DFT results

[r2SCAN] Ba7Sr8NiO16 (C2/m): energy of formation = -2.67 eV per atom
[r2SCAN] MgSeO4 (Cmcm): elongation of the equilibrium shape = 1.004, flatness of the equilibrium shape = 1.32, share of the equilibrium shape on its main form of face = 43 %, mean surface energy of the equilibrium shape = 0.61 J/m², formation energy of a 5 nm particle = -1.512 eV per atom, sphericity of the equilibrium shape = 0.92
[r2SCAN] PbGaO2(01-15) slab (R-3m): work function = 3.51 eV
[r2SCAN+U+rVV10, without spin-orbit coupling, at 300 K] ErCrO3 (Pnma): density-of-states mass of the electrons = 3.71 mₑ, density-of-states mass of the holes = 8.36 mₑ
[r2SCAN] mullite-type BiMn2O5: net moment = 0.00 μB per atom
[r2SCAN] Fe2Cu2Ga (R-3m): bulk modulus = 152 GPa
[r2SCAN] LiIrSn4 (I4/mcm): volume = 20.8 Å³ per atom [experiment: volume 20.21 Å³/atom (diffraction)]
[r2SCAN] Ba2VN3 (Cmce), neutral V vacancy, V-rich: defect formation energy = 7.21 eV
[r2SCAN] ScRh3Ge2 (P6_3/mmc): density = 9.12 g/cm³, energy above competing phases = 9 meV/atom, cohesive energy = 5.52 eV/atom, states at Fermi level = 0.32 per eV per atom
[r2SCAN+rVV10] Na2MgBr2Cl2(201) slab (Cmmm): ionization potential = 6.95 eV
[r2SCAN] Y4GaN3 (P6_3/mmc): elongation of the equilibrium shape = 1.15, flatness of the equilibrium shape = 1, mean surface energy of the equilibrium shape = 1.53 J/m², formation energy of a 5 nm particle = -1.373 eV per atom, sphericity of the equilibrium shape = 0.96, share of the equilibrium shape on {0001} = 3.7 %
[r2SCAN] Mo3Si4 (I4/mmm), dilute-limit Mg incorporation: heat of solution of Mg = 0.89 eV, heat of solution of Mg at saturation = 0.92 eV, change of volume by one atom of Mg = 4.1 Å³
[r2SCAN] IrCuZn (C2/m), neutral Cu vacancy: change of the net moment by a vacancy = 0.00 μB
[HSE06] CsSbS2 (P2_1/c): computed least direct gap = 2.72 eV, computed band gap with spin-orbit coupling = 2.57 eV
[r2SCAN+rVV10, harmonic] LaPb2Bi2 (Cmcm): lowest optical phonon at Γ (negative if imaginary) by r2SCAN = 24 cm⁻¹, highest phonon at Γ without the LO shift by r2SCAN = 114 cm⁻¹, lowest phonon among the waves that double the cell (negative if imaginary) by r2SCAN = 10 cm⁻¹, most imaginary phonon (negative, or 0 if there is none) by r2SCAN = 0 cm⁻¹, top of the phonon spectrum by r2SCAN = 115 cm⁻¹, mean phonon frequency by r2SCAN = 64 cm⁻¹
[r2SCAN+U] MnW7(P2O7)8 (P-1): volume = 13.2 Å³ per atom
[HSE06] CuIn2PSe2 (I-4m2): computed band gap = 0.81 eV
[G0W0@r2SCAN (with r2SCAN's spin-orbit coupling added)] BaZn2O3 (I4/mmm): computed least direct gap by G0W0 with spin-orbit coupling = 4.06 eV, computed excess of the least direct gap over the band gap by G0W0 with spin-orbit coupling = 0.88 eV
[r2SCAN] Pt2In3(01-11) slab (P-3m1): adsorption energy of O by r2SCAN = 1.39 eV, adsorption energy of CO by r2SCAN = -1.01 eV, adsorption energy of O less that of CO by r2SCAN = 2.406 eV
[r2SCAN] LaAg5F8 (I-4m2): net moment = 0.00 μB per atom
[r2SCAN] Hf15TaO32 (P1): volume = 11.5 Å³ per atom
[r2SCANh] Y2FeCrO6 (P21/c): net moment = 0.00 μB per atom
[HSE06, as a correction to r2SCAN+rVV10] BaSb2O4 (C2/m), (100) surface: ionisation energy by HSE06 at the most stable face = 5.98 eV, electron affinity by HSE06 = 1.85 eV
[r2SCAN] D022 TiAl3, dilute-limit Os incorporation: heat of solution of Os = -1.22 eV, heat of solution of Os at saturation = 0.86 eV, change of volume by one atom of Os = -8.1 Å³
[PET-MAD, on structures that it relaxed and DFT didn't] W2B(001) slab (I4/mcm) (remark: on the W side of (001), C next to B and W, O to W): barrier to splitting adsorbed CO by a learned potential, which relaxed the structures = 0.34 eV, transition-state energy for splitting CO by a learned potential, which relaxed the structures = -2.25 eV, energy of CO's fragments side by side by a learned potential, which relaxed the structures = -4.82 eV
[HSE06] Y3AlO6 (Cmc2_1): computed least direct gap = 6.24 eV, density = 4.98 g/cm³, energy above competing phases = 18 meV/atom
[r2SCAN] Ag2Ga2TeSe3 (C2), neutral Ag-site vacancy, μ_Ag at the Ag-rich limit: defect formation energy = 0.59 eV
[r2SCAN+rVV10] Sb(N3)3(01-15) slab (R-3): surface energy = 0.19 J/m²
[HSE06] alpha-LiAlO2 (R-3m): computed least direct gap = 8.53 eV
[r2SCAN+rVV10] Na3CuSe2 (R-3c): volume = 24.4 Å³ per atom
[r2SCAN] LaYO2(10-11) slab (R-3m): surface energy = 0.84 J/m²
[RPBE] Pt3Ag2(0001) slab (R-3m) (remark: on (0001), next to Pt): barrier to splitting gaseous H2 in RPBE = 0.41 eV, transition-state energy for splitting H2 in RPBE = 0.41 eV, energy of H2's fragments side by side in RPBE = -0.68 eV